Simulation summary

r2SCAN run on Cr8Al3B6 [Cmmm] finished: modulus of rigidity (G) = 157.3 GPa, tensile modulus = 365 GPa
r2SCAN run on Li3RhHg4 [Im-3m] finished: modulus of rigidity (G) = 28 GPa, tensile modulus = 75 GPa
r2SCAN run on alpha-YSF [P4/nmm] finished: modulus of rigidity (G) = 61 GPa, tensile modulus = 155 GPa
r2SCAN+rVV10 run on cesium strontium iodide [R3̄] finished: modulus of rigidity (G) = 3.1 GPa, tensile modulus = 8.2 GPa
r2SCAN run on ThCoC₂ [Amm2] finished: modulus of rigidity (G) = 97.8 GPa, tensile modulus = 252 GPa
r2SCAN run on NaInSnO4 [Pnma] finished: modulus of rigidity (G) = 59 GPa, tensile modulus = 151 GPa
r2SCAN+rVV10 run on Ba(SeH)I [P2₁2₁2₁] finished: modulus of rigidity (G) = 13.3 GPa, tensile modulus = 34.4 GPa
r2SCAN run on CsNbB2O6 [Cm] finished: modulus of rigidity (G) = 28 GPa, tensile modulus = 76 GPa
r2SCAN run on beryllium chromate [I4̄] finished: modulus of rigidity (G) = 16.3 GPa, tensile modulus = 33.6 GPa
r2SCAN run on lutetium stannate [Fd3̄m] finished: modulus of rigidity (G) = 105 GPa, tensile modulus = 267 GPa
r2SCAN run on Mg2Ti3CN4 [R-3m] finished: modulus of rigidity (G) = 174.5 GPa, tensile modulus = 416 GPa
r2SCAN run on half-Heusler HfPdSn [F4̄3m] finished: modulus of rigidity (G) = 64.6 GPa, tensile modulus = 167 GPa
r2SCAN run on ilmenite cadmium metastannate [R3̄] finished: modulus of rigidity (G) = 49 GPa, tensile modulus = 134 GPa
r2SCAN run on Ga2O3 [Pbcn] finished: modulus of rigidity (G) = 108 GPa, tensile modulus = 281 GPa; vs experiment: Ga2O3 (C2/m): Young's modulus 209.3 GPa (single crystal, resonant ultrasound spectroscopy); Ga2O3 (β, C2/m): shear modulus 88 GPa (single crystal)
r2SCAN+rVV10 run on LiCu₅Be(BF₄)F₁₂ [P1̄] finished: modulus of rigidity (G) = 27 GPa, tensile modulus = 72 GPa
r2SCAN run on Na₃Y(BO₃)₂ [Pnma] finished: modulus of rigidity (G) = 33.4 GPa, tensile modulus = 86.6 GPa
r2SCAN+rVV10 run on NaBa₄Nb₃S₁₂ [P1] finished: modulus of rigidity (G) = 8 GPa, tensile modulus = 22 GPa
r2SCAN run on InGaS₂ [Pmn2₁] finished: modulus of rigidity (G) = 20.3 GPa, tensile modulus = 48.7 GPa
r2SCAN+rVV10 run on NaGeBr₃ [R3c] finished: modulus of rigidity (G) = 8.5 GPa, tensile modulus = 22 GPa
r2SCAN+rVV10 run on silver(I) metaphosphate [C222₁], without spin polarization finished: modulus of rigidity (G) = 16 GPa, tensile modulus = 41.8 GPa
r2SCAN run on NaCaTi₂VSiO₁₀ [C2] finished: modulus of rigidity (G) = 56 GPa, tensile modulus = 141 GPa
r2SCAN run on Sr₃LaPd₄ [Im3̄m], without spin polarization finished: modulus of rigidity (G) = 21.6 GPa, tensile modulus = 57.3 GPa
PBEsol run on LiMg4InSn [P4/mmm] finished: modulus of rigidity (G) = 22 GPa, tensile modulus = 55 GPa
r2SCAN+rVV10 run on praseodymium(III) phosphate [I4₁/a], without spin polarization finished: modulus of rigidity (G) = 57.9 GPa, tensile modulus = 155 GPa; vs experiment: PrPO4 (P21/c): shear modulus 64 GPa (polycrystal), Young's modulus 164 GPa (polycrystal)
r2SCAN run on Li₄AgF₅ [C2/m] finished: modulus of rigidity (G) = 27 GPa, tensile modulus = 71 GPa
r2SCAN+U run on K₂NiF₅ [P2₁/c] finished: modulus of rigidity (G) = 14 GPa, tensile modulus = 37 GPa
r2SCAN run on MgTi₂CN₂ [Immm] finished: modulus of rigidity (G) = 181.9 GPa, tensile modulus = 432 GPa
r2SCAN run on LaCo₄B₄ [P4₂/n] finished: modulus of rigidity (G) = 116.3 GPa, tensile modulus = 295 GPa
r2SCAN run on ThAgAsO [P4/nmm] finished: modulus of rigidity (G) = 60 GPa, tensile modulus = 153 GPa
r2SCAN run on NbGa3 [I4/mmm] finished: modulus of rigidity (G) = 98 GPa, tensile modulus = 238 GPa
r2SCAN run on FrUTaO₆ [P4₁] finished: modulus of rigidity (G) = 57 GPa, tensile modulus = 139 GPa
r2SCAN run on PbZr(AsO₄)₂ [I4̄] finished: modulus of rigidity (G) = 40 GPa, tensile modulus = 111 GPa